First-principles data

formula & symmetry & case & functional & result & measured \\
\hline
Mg$_4$O$_5$Zn & I4/m & - & DFT (PBEsol) & isotropic shear modulus μ (Hill approximation) 111.8 GPa; Hill-averaged Young's modulus 273.0 GPa; Poisson's ratio (Voigt–Reuss–Hill average) 0.221; longitudinal sound velocity v$_l$ (polycrystalline) 8.545 km/s; polycrystalline transverse sound velocity 5.114 km/s & - \\
GeSi2 & P3m1 & - & HSEsol & computed E$_g$ (direct) 1.897 eV & - \\
CdCsKS$_2$ & P3m1 & - & DFT (r2SCAN) & average volume per atom 32.7 Å3/atom & - \\
As$_3$Au$_2$Ba$_3$Pt & R32 & - & DFT (r2SCAN) & density 8.331 g cm⁻³; ⟨d$_{NN}$⟩ 2.843 Å; lattice parameter a 7.734 Å; c-axis lattice parameter 14.15 Å; average distance d$_{avg}$ from Au to the 3 nearest atoms 2.615 Å; average distance d$_{avg}$ from Pt to the 3 nearest atoms 2.505 Å & - \\
Ge$_3$Si$_4$Sn & Pm & - & r²SCAN-L & ΔH$_f$ 0.08 eV atom⁻¹ & - \\
Ag$_2$GaInTe$_4$ & I-4 & - & PET-MAD-S 1.6 (machine-learned potential) & average volume per atom 32.4 Å3/atom & - \\
HfMgPtZn & F-43m & +1.5% isotropic strain within the (001) plane & DFT (LDA) & average DOS within approximately ±0.2 eV of the Fermi level 0.429 states/eV per atom; mean carrier speed at the Fermi energy 4.174 10⁵ m/s; E$_{strain}$ 3.475 meV/atom; mean in-plane stress σ$_∥$ (positive = tensile) 2.284 GPa & - \\
MnCo2Sn & Fm-3m & - & DFT (r2SCAN) & ΔH$_f$ -0.15 eV atom⁻¹ & formation enthalpy = -62.41 kJ/mol (powder, 298 K, high-temperature direct synthesis calorimetry) \\